ZrPtNi4 (space group F-43m), at 2.5 GPa by HSE06 -> density of states within about 0.2 eV of the Fermi energy 0.567 states/eV per atom
ScTiAu4Al2 (space group P4/mmm) by MACE-MPA-0 (machine-learned potential) -> VRH shear modulus G 28.31 GPa, E_Hill 78.92 GPa, single-crystal elastic constant C11 179.3 GPa, single-crystal elastic constant C12 80.32 GPa, single-crystal elastic constant C13 113.9 GPa, single-crystal elastic constant C33 139.8 GPa
Ag2B (space group Pnnm) by HSE06 (remark: doubtful: it relaxed to a cell whose proportions differ from the given one's by over 8%) -> cell volume per atom 15.7 Å³ per atom
PdTeSe4 (space group C2/m) by rVV10 -> theoretical density 6.037 g/cm^3, nearest-neighbor distance averaged over all atoms 2.636 Å, unit-cell parameter a 11.74 Å, unit-cell parameter b 3.894 Å, c 6.750 Å, conventional-cell β 101.4 degrees
RuPdSi (space group F-43m) by r2SCAN -> cell volume per atom 14.8 Å³ per atom
KLaSi2O6 (space group Fm-3m) by BEEF-vdW -> conduction-band effective mass 0.31 m₀
Rh3Zn2In (space group P4/mmm) by rev-vdW-DF2 -> density of states within about 0.2 eV of the Fermi energy 0.412 states/eV per atom
HfNb2VN4 (space group P3m1) by PET-OMat-S (machine-learned potential) -> bulk modulus 293 GPa
TiNi3Cu2 (space group P4/mmm) by r2SCAN -> c-axis resistivity–mean free path product 27.55 10⁻¹⁶ Ω m²
Hf3MoSi2 (space group Cmmm) by HSE06 -> density of states within about 0.2 eV of the Fermi energy 0.553 states/eV per atom
rock-salt SrSe (space group Fm-3m), -2.4% biaxial strain in the (001) plane by PBEsol -> cell volume per atom 28.5 Å³ per atom; vs expt.: unstrained SrSe (Fm-3m): volume = 30.23 Å³/atom (diffraction)
PtTeCl2 (space group P-1) by r²SCAN+rVV10 (remark: doubtful) -> hole eff. mass (directional harmonic avg.) 1.291 m₀
CdZn2HgSeTe3 (space group Cm), +2% biaxial strain in (001), no Poisson relaxation by HSE06 -> calculated energy gap 1.04 eV
CdBeSe2 (space group Cm) by r2SCAN -> formation energy from the elements -0.79 eV/atom
HfGe4SiN8 (space group R3m) by evGW@r²SCAN -> calculated direct gap Eg,dir 2.654 eV
ScAgCuMg (space group F-43m) by RPA@r²SCAN -> formation energy from the elements -0.20 eV/atom